Computed values

1. orthorhombic BaBr2 [Pnma]: rev-vdW-DF2 volume 33.6 Å³/atom; vs expt.: volume = 33.90 Å³/atom (diffraction)
2. α-CsCl [Pm-3m]: MS2 (remark: without LO-TO splitting) top optical phonon 89 cm-1; vs expt.: CsCl (Pm-3m): highest zone-centre phonon = 101 cm⁻¹ (film, far-infrared transmission)
3. CrB-type PtZr: r²SCAN energy of formation -1.22 eV/atom; vs expt.: formation enthalpy = -190 kJ/mol
4. Mg-Cu compound Mg2Cu [Fddd]: LDA energy of formation -0.11 eV/atom; vs expt.: formation enthalpy = -26.4 kJ/mol (powder, solution calorimetry in liquid tin)
5. cobalt boride CoB [Pnma]: r²SCAN spin moment of Co 0.00 μB
6. sodium indium telluride NaInTe2 [I4/mcm]: r²SCAN volume 31.9 Å³/atom; vs expt.: volume = 31.53 Å³/atom (diffraction)
7. brucite (H2MgO2): PBE0 (remark: without LO-TO splitting) top optical phonon 3903 cm-1; vs expt.: highest zone-centre phonon = 3650 cm⁻¹ (layered 1T brucite type, Raman spectroscopy)
8. orthorhombic H2Sr: OFR2 energy of formation -0.62 eV/atom; vs expt.: formation enthalpy = -180.3 kJ/mol (298 K, standard enthalpy quoted from the National Bureau of Standards tables)
9. orthorhombic LaFeO3 [Pnma]: PBE0 energy of formation -2.76 eV/atom; vs expt.: formation enthalpy = -1351 kJ/mol (compiled experimental thermochemistry)
10. osmium antimonide OsSb2 [Pnnm]: optB86b-vdW volume 21.8 Å³/atom; vs expt.: volume = 21.24 Å³/atom (298 K, diffraction)
11. O18Pb2Se5V3 [Pnma]: HSE06+D3 calculated least direct gap 3.90 eV
12. Ni3TeO6 [R3]: B3LYP lattice constant a 5.156 Å, lattice constant c 13.946 Å; vs expt.: a = 5.109, c = 13.767 Å (292 K, X-ray diffraction)
13. O11Pb2Se2V2 [P-1]: r²SCAN energy of formation -1.71 eV/atom
14. γ-AgI: r²SCAN0 calculated band gap 3.45 eV; vs expt.: band gap = 2.8 eV (zincblende)
15. BaNd2Ti3O10 [P21/m]: revPBE volume 13.7 Å³/atom; vs expt.: volume = 12.99 Å³/atom (diffraction)
16. LiH [Fm-3m]: optB86b-vdW TO phonon at Γ 588 cm⁻¹; vs expt.: zone-centre TO phonon = 584 cm⁻¹ (table mostly at 300 K)
17. cubic perovskite CsCaCl3 [Pm-3m]: optB88-vdW energy of formation -2.60 eV/atom
18. CsGeB3O7 [Pna21]: r²SCAN+D4 energy of formation -2.42 eV/atom
19. ferroelectric NNaO2: vdW-DF-cx bulk modulus 24 GPa; vs expt.: bulk modulus = 21.9 GPa (single crystal, X-ray diffraction in a diamond anvil cell)
20. orthorhombic CoP: BEEF-vdW lattice constant a 5.085 Å, lattice constant b 3.268 Å, lattice constant c 5.557 Å; vs expt.: a = 5.08, b = 3.28, c = 5.59 Å (powder X-ray diffraction, on the paper's own axes)
21. zircon-type ErO4V: SCAN volume 12.8 Å³/atom; vs expt.: volume = 13.17 Å³/atom (diffraction)
22. tetragonal BiIO: RPBE (remark: it relaxed far from the starting structure) lattice constant a 4.072 Å, lattice constant c 11.505 Å; vs expt.: a = 3.996 Å (powder)
23. BaTm2ZnO5 [Pnma]: BLYP (remark: of the electrons alone, at long wavelengths) refractive index 2.09, birefringence 0.0201
24. CsHO [Cmc2_1]: r²SCANh calculated least direct gap 5.39 eV
25. spinel Co3S4: r²SCAN-L energy of formation -0.55 eV/atom; vs expt.: formation enthalpy = -359.2 kJ/mol, or -0.5318 eV/atom (298 K)
26. PbFCl-type BiBrO, on the r2SCAN+rVV10 structure: evGW0 calculated band gap 3.68 eV; vs expt.: band gap = 2.83 eV (powder, diffuse reflectance)
27. AgI3O9Pd [P-1], on the r2SCAN structure: HLE17 calculated band gap 1.68 eV
28. orthorhombic C3Fe7 [Pnma]: r²SCAN+D3 elastic constant C33 416 GPa, elastic constant C44 103 GPa, elastic constant C66 72.0 GPa
29. monazite EuO4P: optB88-vdW spin moment of Eu 6.08 μB
30. tenorite (CuO): r²SCANh (remark: it relaxed far from the starting structure) calculated least direct gap 2.02 eV
31. beta-AlF6K3: LDA calculated band gap 6.85 eV
32. BaSnS2 [P21/c]: r²SCAN+D4 lattice constant a 6.116 Å, lattice constant b 12.219 Å, lattice constant c 6.281 Å, cell angle β 96.82 degrees; vs expt.: a = 6.092, b = 12.162, c = 6.246 Å (monoclinic, P21/c setting, powder XRD, on the paper's own axes)